Simulation summary

2H delafossite AlAgO2, molybdenum-for-silver substitution, 1 out of 8 / HSE06 / calculated largest gap near EF: 0.658 eV / calculated energy gap between occupied and unoccupied states: 0.658 eV / total spin moment per cell: 5 μ_B [lab value: undoped AlAgO2 (β, cristobalite type): band gap 2.95 eV]
Zn5HgSe6 in P1, No. 1, neutral zinc-site vacancy (site 1 of 5), calculated in a cell of 24 atoms / HSE06 (remark: doubtful: the run may have ended in a false, metastable or unconverged electronic or spin state) / calculated largest gap near EF: 1.729 eV
BaNb2O6 in Pbam, Pb substituting for Nb, 25% Pb / r2SCAN / calculated largest gap near EF: 1.440 eV / calculated energy gap between occupied and unoccupied states: 0.000 eV [lab value: undoped BaNb2O6 (C2221): band gap 3.77 eV (powder, diffuse reflectance)]
3R beta-CuCNS in R3m, No. 160, ruthenium-for-copper substitution, 1 out of 8 / HSEsol / calculated largest gap near EF: 1.879 eV / calculated energy gap between occupied and unoccupied states: 1.879 eV / total spin moment per cell: 3 μ_B / largest single-site spin moment (m_max): 1.746 μ_B [lab value: undoped CuCNS (beta, hexagonal (rhombohedral), R3m): band gap 3.6 eV (powder, UV-visible absorption)]
GaTlF6 in R-3, No. 148, neutral fluorine-site vacancy, calculated in a cell of 32 atoms / HSE06 (remark: doubtful) / calculated largest gap near EF: 2.535 eV
Zr3HfS4Se4 in P3, No. 143 / LDA / calculated largest gap near EF: 0.480 eV / calculated energy gap between occupied and unoccupied states: 0.480 eV
ZrNa2F6 in P-31m, No. 162 / LDA / calculated largest gap near EF: 7.077 eV / calculated energy gap between occupied and unoccupied states: 7.077 eV
MgLiKO2 in C2/m, No. 12, beryllium-for-lithium substitution, 1 out of 6 / LDA / calculated largest gap near EF: 3.180 eV / calculated energy gap between occupied and unoccupied states: 0.000 eV
MoO3-II, silver-for-molybdenum substitution, 1 out of 8 / RS-DDH (remark: doubtful) / calculated largest gap near EF: 2.012 eV / calculated energy gap between occupied and unoccupied states: 2.012 eV / total spin moment per cell: 1 μ_B / largest single-site spin moment (m_max): 1.769 μ_B [lab value: undoped MoO3 (orthorhombic alpha-MoO3, Pnma): band gap 3.2 eV]
tetragonal TiBaO3 / HSE06 / calculated largest gap near EF: 3.366 eV / calculated energy gap between occupied and unoccupied states: 3.366 eV [lab value: band gap 3.1 eV (single crystal)]
WMnO4 in Cmcm, No. 63 / r2SCAN+rVV10 (remark: not the ground state) / calculated largest gap near EF: 1.947 eV / calculated energy gap between occupied and unoccupied states: 1.947 eV
H2FePO5 in C2/c, No. 15 / HSE06 (remark: not the ground state) / calculated largest gap near EF: 3.136 eV / calculated energy gap between occupied and unoccupied states: 3.136 eV / largest single-site spin moment (m_max): 4.175 μ_B
CdI2-type SnSe2, lithium-for-tin substitution, 1 out of 9 / HLE17 / calculated largest gap near EF: 0.533 eV / calculated energy gap between occupied and unoccupied states: 0.000 eV [lab value: undoped SnSe2 (1T layered hexagonal (trigonal), P-3m1): band gap 1.0 eV (optical absorption)]
Rb2ZrClBr5 in I4mm, S substituting for Cl, 1 in 4 / HSE06 (remark: doubtful: the cell's symmetry or starting geometry may have kept it from a lower structure) / calculated largest gap near EF: 2.827 eV / calculated energy gap between occupied and unoccupied states: 0.000 eV
orthorhombic SiSe2, copper-for-silicon substitution, 1 out of 12 / vdW-DF2 / calculated largest gap near EF: 1.540 eV / calculated energy gap between occupied and unoccupied states: 0.000 eV [lab value: undoped SiSe2 (phase not stated): band gap 2.4 eV]
TiHfPb2O6 in Cm, No. 8 / HISS / calculated largest gap near EF: 4.370 eV / calculated energy gap between occupied and unoccupied states: 4.370 eV
anti-K2NiF4-type K4OBr2, neutral oxygen-site vacancy, calculated in a cell of 35 atoms / LDA / calculated largest gap near EF: 0.698 eV / calculated energy gap between occupied and unoccupied states: 0.222 eV
ZnCd3SeTe3 in Pmm2, No. 25, antimony-for-tellurium substitution (next to 3 Cd and 1 Zn), 1 out of 12 / r2SCAN / calculated largest gap near EF: 0.916 eV / calculated energy gap between occupied and unoccupied states: 0.000 eV
Ta2O5 in Pmmn, No. 59, zirconium-for-tantalum substitution, 12.5% Zr substitution / HSE06 / calculated largest gap near EF: 2.914 eV / calculated energy gap between occupied and unoccupied states: 0.305 eV / total spin moment per cell: 1 μ_B / largest single-site spin moment (m_max): 0.366 μ_B [lab value: undoped Ta2O5 (phase not stated): band gap 3.9 eV]
BiNiLaBaO6 in Cm, No. 8, phosphorus-for-bismuth substitution, 1 out of 4 / r2SCAN+rVV10 / calculated largest gap near EF: 0.418 eV / calculated energy gap between occupied and unoccupied states: 0.418 eV
Sr4SnO6 in R-3c, Sb substituting for Sn, 1 in 4 / LC-ωPBE (remark: doubtful: the cell isn't fully relaxed) / calculated largest gap near EF: 5.322 eV / calculated energy gap between occupied and unoccupied states: 5.322 eV / total spin moment per cell: 1 μ_B / largest single-site spin moment (m_max): 0.220 μ_B
LaBaNO in R3m, No. 160 / PBEsol / calculated largest gap near EF: 0.870 eV / calculated energy gap between occupied and unoccupied states: 0.870 eV
monoclinic wolframite-type WCuO4, yttrium-for-tungsten substitution, 1 out of 4 / HSE06 (remark: not the ground state; doubtful) / calculated largest gap near EF: 1.215 eV [lab value: undoped WCuO4 (P-1): band gap 2.3 eV]
SnBa3S4 in Pmm2, No. 25 / HSE06 / calculated largest gap near EF: 1.414 eV / calculated energy gap between occupied and unoccupied states: 1.414 eV
Hg2AgBSe4 in I-4, No. 82, gold-for-silver substitution, 1 out of 4 / SCAN0 / calculated largest gap near EF: 1.126 eV / calculated energy gap between occupied and unoccupied states: 1.126 eV
BiCd2AcO6 in R3, No. 146, silver-for-cadmium substitution (site 2 of 2), 1 out of 6 / RS-DDH / calculated largest gap near EF: 1.873 eV / calculated energy gap between occupied and unoccupied states: 1.461 eV / total spin moment per cell: 1 μ_B / largest single-site spin moment (m_max): 0.438 μ_B
Al2CoS4 in I41/amd, No. 141, germanium-for-aluminum substitution, 1 out of 8 / HSE06 (remark: not the ground state; doubtful: the moment doesn't fit the electron count, so bands are partly filled on this k-mesh) / calculated largest gap near EF: 0.716 eV / calculated energy gap between occupied and unoccupied states: 0.000 eV / total spin moment per cell: 11.5 μ_B / largest single-site spin moment (m_max): 2.544 μ_B
Cu2RbCs3As2 in Pm, No. 6, barium-for-rubidium substitution, 1 out of 4 / HSE06 (remark: doubtful: the cells may be in different spin or electronic states, so their differences needn't come from the stated change) / calculated largest gap near EF: 1.242 eV
Cd2Pb2S3Te in Pm, No. 6, antimony-for-lead substitution (4-fold site), 1 out of 8 / HSE06 / calculated largest gap near EF: 1.548 eV / calculated energy gap between occupied and unoccupied states: 0.000 eV
Ag2BeGeS4 in I-4, No. 82, selenium-for-sulfur substitution, 12.5% Se substitution / r2SCAN / calculated largest gap near EF: 1.826 eV / calculated energy gap between occupied and unoccupied states: 1.826 eV
CoNaK2N6O12 in Fm-3, No. 202, neutral potassium-site vacancy, calculated in a cell of 44 atoms / HSE06 / calculated largest gap near EF: 3.895 eV / calculated energy gap between occupied and unoccupied states: 0.000 eV / total spin moment per cell: 1 μ_B / largest single-site spin moment (m_max): 0.091 μ_B
scheelite-type WBaO4, magnesium-for-tungsten substitution, 12.5% Mg substitution / HSE06 (remark: doubtful) / calculated largest gap near EF: 3.014 eV